DFT results

At the PET-MAD-S 1.6 (machine-learned potential) level, Mg2Cd4S3Se3 (P3m1) (at 8 GPa) shows a V/N of 23.3 Å3/atom.

Experimentally, unstrained WO3 (P4/nmm) has a volume of 13.83 Å³/atom (diffraction). At the LDA level, WO3 (P4/nmm) (-1.6% biaxial strain in the (001) plane) shows a V/N of 13.4 Å3/atom.

At the CHGNet 0.3.0+D3(BJ) (machine-learned potential) level, Cs4HFBr2 (Cmmm, #65) (-2.4% (010) biaxial strain) shows a V/N of 35.5 Å3/atom.

According to PET-OMAD-S (machine-learned potential), Sn3Sb4 (P63/m, #176) has a V/N of 36.1 Å3/atom.

When Cu (Fm-3m) is measured, the volume is 11.58 Å³/atom (diffraction). According to r²SCAN, Cu (Fm-3m) has a V/N of 11.5 Å3/atom.

At the GGA-PBE level, Li2Ba3Ni2Sn8 (C2/m, #12) shows a V/N of 26.5 Å3/atom.

At the GGA-PBEsol level, ordered PbHgS1.5Se0.5 (P3m1, #156) (under 3 GPa) shows a V/N of 28.6 Å3/atom.

At the MACE-MPA-0+D3(BJ) (machine-learned potential) level, ordered Cd0.5Zn0.5S0.5Se0.5 (P3m1, #156) (under 2 GPa) shows a V/N of 23.0 Å3/atom.

At the GGA-PBEsol level, Ti3Mo2N5 (R-3m, #166) shows a V/N of 9.5 Å3/atom.

Measurements on PbSe (Fm-3m) find a volume of 28.71 Å³/atom (diffraction). At the revTPSS level, rock-salt PbSe shows a V/N of 29.0 Å3/atom.

At the rSCAN level, ordered Zn0.5Hg0.5Se0.5Te0.5 (R3m, #160) shows a V/N of 29.0 Å3/atom.

Experiment gives Li3As (P63/mmc) a volume of 16.27 Å³/atom (diffraction). At the GGA-PBE level, Li3As (Pm-3m, #221) shows a V/N of 15.8 Å3/atom.

According to PET-OMat-S (machine-learned potential), V3O2F4 (Pmn21, #31) has a V/N of 12.1 Å3/atom.

At the PBE+D3(BJ) level, KLiTe2 (P63/mmc) (at 0.5 GPa) shows a V/N of 32.5 Å3/atom.

At the LDA level, Ge2O3 (Cmcm) shows a V/N of 11.0 Å3/atom.

Measurements on CO2 (Pa-3) find a volume of 14.82 Å³/atom (150 K, diffraction). At the PET-OMAD-S (machine-learned potential) level, CO2 (P6422, #181) shows a V/N of 8.1 Å3/atom.